PBEsol run on Zr₄CP₃ (Pm3̄m, cubic) finished: electronic density of states near the Fermi level (within about 0.4 eV) = 0.392 states/eV per atom, G_H = 101.7 GPa, Young's modulus (Voigt–Reuss–Hill average) = 252.1 GPa, maximum zone-centre vibrational frequency of the computational cell = 394.8 cm⁻¹, Poisson's ratio (Hill) = 0.240, polycrystalline longitudinal sound velocity = 7.138 km s⁻¹
LDA run on TaPt3 (Fmmm) finished: electronic density of states near the Fermi level (within about 0.4 eV) = 0.446 states/eV per atom
HSE06 run on Ru₂YSi₂ (Fmmm, orthorhombic) finished: electronic density of states near the Fermi level (within about 0.4 eV) = 0.345 states/eV per atom
AM05 run on Nb2Sn (Fmmm) finished: electronic density of states near the Fermi level (within about 0.4 eV) = 0.545 states/eV per atom
r2SCAN+D3(BJ)+SOC run on Zn₃Pd₂Sc (P4mm, tetragonal) finished: electronic density of states near the Fermi level (within about 0.4 eV) = 0.403 states/eV per atom
MS-B86bl run on AgCu₂Ba₃O₆ (C2/m, monoclinic) finished: electronic density of states near the Fermi level (within about 0.4 eV) = 0.172 states/eV per atom
PBEsol run on Al₅Cr (P6₃22, hexagonal) finished: electronic density of states near the Fermi level (within about 0.4 eV) = 0.302 states/eV per atom, G_H = 90.70 GPa, Young's modulus (Voigt–Reuss–Hill average) = 216.6 GPa, stiffness matrix element C11 = 223.5 GPa, stiffness matrix element C12 = 64.94 GPa, stiffness matrix element C13 = 55.74 GPa
r2SCAN+SOC run on CuIn₇Au₄ (P4̄3m, cubic) finished: electronic density of states near the Fermi level (within about 0.4 eV) = 0.363 states/eV per atom
r2SCAN+D3(BJ) run on ordered Hf₀.₅Zr₀.₅Se₀.₂₅STe₀.₇₅ (Pm, monoclinic) finished: electronic density of states near the Fermi level (within about 0.4 eV) = 0.152 states/eV per atom, maximum zone-centre vibrational frequency of the computational cell = 311.1 cm⁻¹
r²SCAN run on Gd6Ga2CO (Fm-3m) finished: electronic density of states near the Fermi level (within about 0.4 eV) = 0.321 states/eV per atom, spin polarization ratio near the Fermi energy = 28.43 %, G_H = 55.93 GPa, Young's modulus (Voigt–Reuss–Hill average) = 136.5 GPa, maximum zone-centre vibrational frequency of the computational cell = 434.4 cm⁻¹, largest local spin magnetic moment μ_spin = 7.084 μ_B
AM05 run on AlWS₃O (P1̄, triclinic) finished: electronic density of states near the Fermi level (within about 0.4 eV) = 0.339 states/eV per atom
r2SCAN-L run on Au₅Cr (Cmmm, orthorhombic), under biaxial strain of -2.25% in the (001) plane, other dimensions fixed finished: electronic density of states near the Fermi level (within about 0.4 eV) = 0.343 states/eV per atom, largest local spin magnetic moment μ_spin = 3.762 μ_B
HSE06 run on HfVGe (P4/nmm) finished: electronic density of states near the Fermi level (within about 0.4 eV) = 0.324 states/eV per atom
HSEsol run on ordered WTaSi₃.₅Ge₀.₅ (I4mm, tetragonal) finished: electronic density of states near the Fermi level (within about 0.4 eV) = 0.175 states/eV per atom
PBEsol run on AlB2-type CrB2 (P6/mmm) finished: electronic density of states near the Fermi level (within about 0.4 eV) = 0.750 states/eV per atom, spin polarization ratio near the Fermi energy = 43.80 %, maximum zone-centre vibrational frequency of the computational cell = 948.0 cm⁻¹, largest local spin magnetic moment μ_spin = 0.602 μ_B [lab value: ordered moment = 0.5 μB (for Cr, in a cycloidal order, by neutron scattering, on a very thin sample)]
r²SCAN run on SrPdZnGa (Cm) finished: electronic density of states near the Fermi level (within about 0.4 eV) = 0.424 states/eV per atom
vdW-DF2 run on Rh5Ni (P4/mmm) finished: electronic density of states near the Fermi level (within about 0.4 eV) = 1.828 states/eV per atom
HSE06 run on BaSi₂ (P6₃/mmc, hexagonal), with the lattice vectors of SrSi₂ finished: electronic density of states near the Fermi level (within about 0.4 eV) = 0.263 states/eV per atom
r2SCAN+SOC run on InHfN₂ (P4/mmm, tetragonal) finished: electronic density of states near the Fermi level (within about 0.4 eV) = 0.272 states/eV per atom
PBEsol run on CoGe2 (Cmce), +1.5% biaxial strain in the (001) plane finished: electronic density of states near the Fermi level (within about 0.4 eV) = 0.469 states/eV per atom, energy relative to the unstrained structure = 5.205 meV/atom, mean in-plane stress σ_∥ (positive = tensile) = 3.890 GPa
HSE06 run on WVZr₄N₆ (C2/m, monoclinic) (remark: not the ground state) finished: electronic density of states near the Fermi level (within about 0.4 eV) = 0.119 states/eV per atom, spin polarization ratio near the Fermi energy = 2.88 %, largest local spin magnetic moment μ_spin = 2.158 μ_B
r2SCAN+rVV10 run on ordered Hf₀.₂Ti₀.₈S₀.₈Se₁.₂ (P3m1, trigonal), under uniaxial strain of -1.2% in the [11̄00] direction finished: electronic density of states near the Fermi level (within about 0.4 eV) = 0.283 states/eV per atom
SG4 run on In₄ScLuS₈ (C2/m, monoclinic) finished: electronic density of states near the Fermi level (within about 0.4 eV) = 0.382 states/eV per atom
r²SCAN run on Cu₄W (C2/m, monoclinic) finished: electronic density of states near the Fermi level (within about 0.4 eV) = 0.429 states/eV per atom
r²SCAN run on Zn₄Mg₆AuCu (Imm2, orthorhombic) finished: electronic density of states near the Fermi level (within about 0.4 eV) = 0.238 states/eV per atom, maximum zone-centre vibrational frequency of the computational cell = 323.9 cm⁻¹
r²SCAN run on SnCd5S2Te4 (Cm), on the lattice of SnGe5S2Te4 finished: electronic density of states near the Fermi level (within about 0.4 eV) = 0.158 states/eV per atom
r2SCAN+SOC run on Y6BiO12 (R-3), -0.8% uniaxial strain along [0001] finished: electronic density of states near the Fermi level (within about 0.4 eV) = 0.574 states/eV per atom, energy relative to the unstrained structure = 0.588 meV/atom, axial stress under uniaxial loading (tensile positive) = -1.708 GPa
PBEsol run on K₂N₂F (C2/m, monoclinic) finished: electronic density of states near the Fermi level (within about 0.4 eV) = 0.377 states/eV per atom
r²SCAN run on ordered Mo₀.₅W₀.₅Fe₃Si₂ (I4/mmm, tetragonal) finished: electronic density of states near the Fermi level (within about 0.4 eV) = 0.506 states/eV per atom, maximum zone-centre vibrational frequency of the computational cell = 463.5 cm⁻¹, WFe₃Si₂–MoFe₃Si₂ mixing energy (P4/mmm endmembers as reference) = -0.415 meV/atom
PBEsol run on ordered Cd₀.₅Hg₀.₅SnSe (Pm, monoclinic) finished: electronic density of states near the Fermi level (within about 0.4 eV) = 0.309 states/eV per atom, maximum zone-centre vibrational frequency of the computational cell = 153.6 cm⁻¹, HgSnSe–CdSnSe mixing energy (P3m1 endmembers as reference) = 1.464 meV/atom
PBEsol run on ordered PbGe₃.₅Si₀.₅ (Imm2, orthorhombic) finished: electronic density of states near the Fermi level (within about 0.4 eV) = 0.112 states/eV per atom, maximum zone-centre vibrational frequency of the computational cell = 337.9 cm⁻¹
rev-vdW-DF2 run on Pt₃SnSe₈ (C2/m, monoclinic) finished: electronic density of states near the Fermi level (within about 0.4 eV) = 0.216 states/eV per atom